Al4As3PO16 [I-4, #82], -1.5% uniaxial strain along [001]; PBE; calculated minimum direct band gap 4.371 eV
silicon dioxide (SiO2) [I41/amd, #141]; LDA; calculated minimum direct band gap 6.406 eV [experiment: SiO2 (P42/mnm): optical gap 8.75 eV (single crystal, 290 K, optical absorption threshold)]
SnPbBr4 [P2/m, #10]; HSE06@PBE; calculated minimum direct band gap 2.885 eV
InGaO3 [R-3], -4.5% uniaxial strain along [11-20]; vdW-DF2; calculated minimum direct band gap 1.504 eV [experiment: unstrained InGaO3 (β-Ga2O3 type, C2/m): band gap 3.3 eV (approximate)]
Li2ZnTiH8 [P-1, #2], +1.5% uniaxial strain along [001]; PBE0; calculated minimum direct band gap 3.120 eV
Ruddlesden-Popper barium orthostannate [I4/mmm, #139], +3% biaxial strain in the (110) plane, other dimensions held; LDA; calculated minimum direct band gap 2.552 eV
Sn4ZnS5 [I4/mmm, #139], at 3 GPa; HSE06; calculated minimum direct band gap 1.060 eV
ScHf2NbO8 [Cmm2]; r2SCAN; calculated minimum direct band gap 3.209 eV
ordered Mg0.75Zn0.25O [R-3m, #166]; PBE; calculated minimum direct band gap 3.143 eV
strontium zirconium oxide (SrZrO3) [P4mm, #99]; PBEsol; calculated minimum direct band gap 3.650 eV
ordered Zn0.25Cd0.75Te [P-43m, #215]; PBEsol; calculated minimum direct band gap 0.785 eV
ordered In0.5Ga0.5N [P3m1, #156], +1% uniaxial strain along [0001], other dimensions held; HSE06@PBE; calculated minimum direct band gap 1.195 eV [experiment: In0.5Ga0.5N (alloy, wurtzite, P63mc): band gap 1.75 eV (film, 295 K, optical absorption)]